ZrTiSi<sub>4</sub> (Amm2, No. 38), neutral vacant Ti site, 30-atom cell, from the pure elements by PBEsol (remark: doubtful: it includes the strain energy of another functional's geometry) → E<sub>f</sub> 3.1 eV
GeSi<sub>3</sub>C<sub>3</sub>Sn (P3m1, No. 156), neutral vacant Ge site, 32-atom cell by PBEsol → average outward relaxation of the first-neighbor shell around the defect -0.375 Å, maximum displacement of a host atom from its unrelaxed position 0.477 Å
Ge<sub>2</sub>Sb<sub>2</sub>Te<sub>5</sub>(010) (Cm, No. 8), 12.2 Å film by PBEsol (remark: doubtful: it includes the strain energy of another functional's geometry) → surface energy γ 0.3 J/m2
TaN, (10-10) thin film, about 8 Å thick, with Zr for the outermost Ta by PBE → theoretical band gap E<sub>g</sub> 0.0 eV
PbCdS2 (Pmn21), (100) surface, 5.8 Å film by PBEsol → nearest-neighbor distance averaged over all atoms 2.522 Å, film thickness t from the outermost nuclear positions 4.107 Å, minimum nearest-neighbour distance 2.369 Å
rhombohedral Cr<sub>2</sub>Se<sub>3</sub> by PBE → unit cell dimension a 6.349 Å, c-axis length 17.63 Å [measured: a = 6.25, c = 17.28 Å (diffraction)]
In<sub>5</sub>P<sub>2</sub>As<sub>3</sub>(11-20) (R3m, No. 160), 4.3 Å film by PBE → nearest-neighbor distance averaged over all atoms 2.564 Å, film thickness t from the outermost nuclear positions 2.828 Å, minimum nearest-neighbour distance 2.513 Å
Sn<sub>4</sub>S<sub>5</sub>TeSe<sub>2</sub> (Cm, No. 8), Bi dopant on a S site (site 4 of 4), 1 in 10 by PBEsol → density of states within about 0.4 eV of the Fermi energy 0.230 states/eV per atom